DFT results

- Pt6InSn (space group Fm-3m): DFT (r2SCAN) magnetic moment 0.00 μB/atom
- DyPdCu4 (space group F-43m): DFT (r2SCAN) mean energy of a set of vacancies 1.31 eV
- Chevrel LiMo6S8, (2-1-13) facet: DFT (r2SCAN) (remark: perhaps lowered by a distortion) surface energy 0.57 J/m2
- Cd2Ge2AsP3 (space group C2): DFT (r2SCAN) shear modulus 37 GPa, Young's modulus 94 GPa
- Ag2CdO4 (space group I41/amd): DFT (r2SCAN) density 6.47 g/cm³, energy above competing phases 115 meV/atom, cohesive energy 2.93 eV/atom
- Cd2OSe (space group I-42d): hybrid DFT (HSE06) volume 21.6 Å³/atom
- Ti2CuSb3 (space group P-4m2): DFT (r2SCAN) volume 19.8 Å³/atom [observed: volume = 22.18 Å³/atom (diffraction)]
- Sr7LaTi8O24 (space group Pm-3m), no spin: DFT (r2SCAN) formation energy -3.49 eV/atom
- Hg3Cd8MnTe12 (space group P1): r2SCAN+rVV10 largest atomic moment 4.38 μB, magnetisation 0.00 T, lead of parallel spins over the best other order -2 meV per magnetic atom
- AgPd2F5 (space group C2/m): r2SCAN+rVV10 largest atomic moment 1.36 μB, magnetisation 0.00 T, lead of parallel spins over the best other order -3 meV per magnetic atom
- EuAuIn2 (space group Cmcm): DFT (r2SCAN) (remark: the magnetic order is undecided) largest atomic moment 6.85 μB, magnetisation 0.84 T, size of the spin polarisation at Fermi level 24 %, lead of parallel spins over the best other order 2 meV per magnetic atom
- PrTa3O9 (space group P21/m): the study of doping limits (r2SCAN, against HSE06's band edges) p-type doping limit above the valence-band top 1.05 eV, n-type doping limit below the conduction-band bottom -0.27 eV
- Nd2Ni12P7 (space group P-6): DFT-PBEsol bulk modulus 189 GPa
- Sc3CdN (space group Pm-3m), (100) facet: DFT (r2SCAN) surface energy 1.50 J/m2
- Fe3Al2Si3 (space group P-1): DFT (r2SCAN) volume 12.0 Å³/atom [observed: volume = 12.54 Å³/atom (293 K, diffraction)]
- ordered Mg0.5Cd0.5Se (space group Pmn21): r2SCAN+rVV10 formation energy -1.09 eV/atom
- Pb5ZrTi4O15 (space group Cmm2), neutral Pb vacancy: DFT (r2SCAN) change of the net moment by a vacancy 0.00 μB
- TaOsSi (space group P-62m): DFT (r2SCAN) shear modulus 119 GPa, Young's modulus 314 GPa
- SrHgPb (space group P63mc): r2SCAN+rVV10 elongation of the equilibrium shape 1, flatness of the equilibrium shape 1.162, mean surface energy of the equilibrium shape 0.72 J/m², formation energy of a 5 nm particle -0.429 eV per atom, sphericity of the equilibrium shape 0.93
- Pr3Re2O9 (space group P-1): DFT (r2SCAN) density 8.19 g/cm³, energy above competing phases -5 meV/atom
- Ag16BiGa7Al8Se32 (space group I-4): PBE0 band gap by PBE0 2.11 eV
- RbAg5Se3 (space group P4/nbm): DFT (r2SCAN) formation energy -0.39 eV/atom
- LaNiAg (space group Pnma), V_{La}^{0} defect: DFT (r2SCAN) change of the net moment by a vacancy 0.00 μB
- Ca4V2O9 (space group P-3c1): hybrid DFT (HSE06) calculated least direct gap 3.68 eV
- Sr23Hf4TiO32 (space group Cmmm): r2SCAN0 formation energy -3.15 eV/atom
- Bi3GaNb12O36 (space group Cm): r2SCANh calculated band gap 3.65 eV
- FeRhAs4 (space group P2/m), (110) surface: DFT (r2SCAN) adsorption energy of whole H2O in r2SCAN -0.45 eV
- Na2HgO2 (space group I4/mmm): r2SCAN+rVV10 volume 14.9 Å³/atom [observed: volume = 15.58 Å³/atom (diffraction)]
- Rb2Ti2O5 (space group C2/m): hybrid DFT (HSE06) calculated least direct gap 5.15 eV, calculated band gap with spin-orbit coupling 5.15 eV
- LaYMg4 (space group F-43m): DFT (r2SCAN) magnetic moment 0.00 μB/atom
- beryllia (space group P42/mnm): r2SCAN+rVV10 volume 7.1 Å³/atom [observed: volume = 6.97 Å³/atom (diffraction)]
- Ti5Ir (space group Cmmm): DFT (r2SCAN) largest atomic moment 1.00 μB, magnetisation 0.00 T, size of the spin polarisation at Fermi level 0.00 %, lead of parallel spins over the best other order -21 meV per magnetic atom